| Formula | Space group | Case | experiment | Theory | Remark | Result |
|---|---|---|---|---|---|---|
| ordered Ga0.4Al0.6As0.8Sb0.2 | R3m | - | - | GFN1-xTB (tight binding) | - | volume 23 Å3/atom |
| half-Heusler niobium iron antimonide | - | - | - | rVV10 | without LO-TO splitting | highest optical phonon frequency at Γ 253 1/cm |
| CGe2Si2Sn | Cm | +1.2% (001) biaxial strain | - | DFT-r2SCAN | - | longest Si bond length in the first coordination shell 2.093 angstrom; ε_⊥ (normal to the (001) plane) -0.732 % |
| HfN2W | P-6m2 | - | - | SevenNet-l3i5 (machine-learned potential) | doubtful: it relaxed to a cell whose proportions differ from the given one's by over 8%; without LO-TO splitting | highest optical phonon frequency at Γ 876 1/cm |
| AgAuTa2 | Pmmm | - | - | MACE-MPA-0 (machine-learned potential) | - | volume 17 Å3/atom |
| Al4As3In3P4 | R3m | - | - | MACE-MPA-0 (machine-learned potential) | - | arithmetic mean of the Voigt and Reuss shear moduli 31.78 GPa; polycrystalline Young's modulus (Hill) 83.61 GPa; C11 128.3 GPa; C12 55.03 GPa; C13 43.74 GPa; C33 137.8 GPa |
| Cs2HgO2 | I4/mmm | -2% biaxial strain in the (001) plane | - | PET-MAD-S 1.6 (machine-learned potential) | - | ΔE vs. the undeformed cell 2.257 meV/atom; mean in-plane normal stress in the tension-positive convention -0.637 GPa |
| CuMnO2 | C2/m | -0.75% uniaxial deformation along [010] | - | DFT-PBE | doubtful: the smearing may have much effect on the result | net magnetic moment μ 1.0 μB/atom |
| Cs4InNbBr12 | R-3m | +1.6% uniaxial strain along [11-20], other dimensions held | - | DFT-PBE | - | ΔE vs. the undeformed cell 0.206 meV/atom; uniaxial stress σ (positive in tension) 0.157 GPa |
| GeHgNi4 | P-6m2 | - | - | DFT-PBEsol | - | volume 13 Å3/atom |
| NiPdSn2 | P21/m | - | - | DFT-r2SCAN | - | calculated energy band gap 0.0 eV |
| Al2GaN4Y | P3m1 | in the InGaAl2N4 lattice | - | rSCAN | - | directionally averaged hole effective mass (harmonic mean) 0.760 m0 |
| orthorhombic tridymite (silicon dioxide) | C2221 | uniaxially strained by +1.6% along [100], zero transverse strain | unstrained SiO2 (rutile (stishovite), P42/mnm): highest zone-centre phonon 967 cm⁻¹ (Raman scattering) | DFT-PBE | without LO-TO splitting | highest optical phonon frequency at Γ 1220 1/cm |
| fcc iridium | Fm-3m | - | bulk modulus 373 GPa (fcc, 298 K, from elastic constants) | PET-OMat-S (machine-learned potential) | - | bulk modulus K 334 GPa |
| ordered Ge0.5Si0.5O2 | P2 | -1.5% uniaxial deformation along [001] | - | DFT-PBEsol | doubtful | directionally averaged hole effective mass (harmonic mean) 4.566 m0 |
| Ba2SrCaTi4O12 | I4/mmm | -2% biaxial strain in the (110) plane | - | DFT (LDA) | - | mean in-plane normal stress in the tension-positive convention -8.687 GPa |